{"formula": "In3Se2(1 0 0)", "sg": "Fdd2", "case": "slab thickness = 12.1 Å", "xc": "r²SCAN", "IP [eV]": 4.6}
{"formula": "RuFeIrSi(1 1 0)", "sg": "F-43m", "case": "slab thickness = 8.3 Å", "xc": "r²SCAN", "work function φ [eV]": 4.9}
{"formula": "UCuAs2", "sg": "P4/nmm", "xc": "r²SCAN", "calculated bandgap [eV]": 0.0}
{"formula": "HgSnBi2(1 1 0)", "sg": "Fm-3m", "case": "slab thickness = 13.5 Å", "xc": "HISS+SOC", "calculated bandgap [eV]": 0.0}
{"formula": "SnGe9Si2", "sg": "P-4m2", "case": "neutral Sn vacancy, 48-atom cell", "xc": "PBEsol", "calculated occupied-unoccupied gap [eV]": 0.000}
{"formula": "Fe2Ir3Zn(1 1 0)", "sg": "P4/mmm", "case": "slab thickness = 3.8 Å", "xc": "r²SCAN", "net spin moment [μB/atom]": 1.4}
{"formula": "BaMgGe(1 1 0)", "sg": "P2_13", "case": "slab thickness = 15.3 Å", "xc": "vdW-DF-C09", "remark": "doubtful: it includes the strain energy of another functional's geometry", "γ_surf [J/m²]": 0.8}
{"formula": "GaPO2S2", "sg": "P1", "case": "Sb substituting for P, 1 out of 6", "xc": "BLYP+D3(BJ)", "remark": "doubtful: it includes the strain energy of another functional's geometry", "ΔE_sub [eV]": 2.9}
{"formula": "CuInSnSe4", "sg": "Imma", "xc": "PET-OMAD-S (machine-learned potential)", "ΔHf [eV atom⁻¹]": -0.4}
{"formula": "Sc3NiAl3Si2", "sg": "P-62m", "case": "(10-10) surface, 5.7 Å film", "xc": "HSE06", "calculated bandgap [eV]": 0.0}
{"formula": "AgAlS2(0 1 0)", "sg": "Pna2_1", "case": "slab thickness = 7.9 Å", "xc": "HISS", "calculated bandgap [eV]": 3.8, "experimental value": "bulk AgAlS2 (I-42d): band gap 3.13 eV (single crystal, room-temperature gap)"}
{"formula": "NaCoNi2O6(1 0 0)", "sg": "C2/m", "case": "slab thickness = 9.3 Å", "xc": "r²SCAN", "IP [eV]": 6.7}
{"formula": "LaRh2P2", "sg": "Fmmm", "case": "Te substituting for P (4-fold site), 1 out of 12", "xc": "HSE06", "ΔE_sub [eV]": 2.1}
{"formula": "MgTiZn2", "sg": "P4/mmm", "case": "neutral vacancy on the Mg sublattice, 32-atom supercell", "xc": "r²SCAN", "average outward relaxation of the first-neighbor shell around the defect [Å]": -0.090, "maximum host-atom displacement [Å]": 0.186}
{"formula": "MgZn3Se2TeS", "sg": "Cm", "xc": "PBEsol+D3", "average electron effective mass [m₀]": 0.14}
{"formula": "SrSnTeO6", "sg": "P312", "case": "(11-20) surface, 10.7 Å film", "xc": "r²SCAN", "electron affinity χ [eV]": 4.8}
{"formula": "Fe11Si5", "sg": "Pm-3m", "case": "Sn substituting for Fe (next to 8 Fe), 4.55% Sn", "xc": "r²SCAN", "lattice parameter a [Å]": 5.565, "⟨dNN⟩ (dopant site, 8-fold coordination) [Å]": 2.467, "change in cell volume per atom [%]": 1.624}
{"formula": "ScI3", "sg": "R-3", "case": "freestanding sheet, layer count 2", "xc": "HISS", "electron affinity χ [eV]": 3.6}
{"formula": "H4CdCN2OCl2", "sg": "P-1", "case": "Se substituting for Cl (2-fold site), 1 out of 8", "xc": "N12", "total magnetic moment per cell [μ_B]": 1, "maximum atom-resolved spin moment [μ_B]": 0.404}
{"formula": "IrAg2CuAl4", "sg": "P3m1", "case": "neutral Ag-on-Al antisite (next to 3 Ir), 32-atom cell", "xc": "HSE03", "electronic density of states near the Fermi level (within about 0.4 eV) [states/eV per atom]": 0.232}
{"formula": "In6NP3As2", "sg": "Cm", "xc": "r²SCAN", "ΔHf [eV atom⁻¹]": -0.2}
{"formula": "NaAgC2(1 1 0)", "sg": "P4/mmm", "case": "slab thickness = 7.9 Å", "xc": "TASK", "IP [eV]": 5.6}
{"formula": "Al5P4Sb", "sg": "Cm", "case": "(010) surface, 5.9 Å film", "xc": "EV93", "IP [eV]": 5.2}
{"formula": "Ti3Rh2NiGaAl2", "sg": "Amm2", "xc": "r2SCAN+rVV10", "remark": "doubtful: it includes the strain energy of another functional's geometry", "ΔHf [eV atom⁻¹]": -0.8}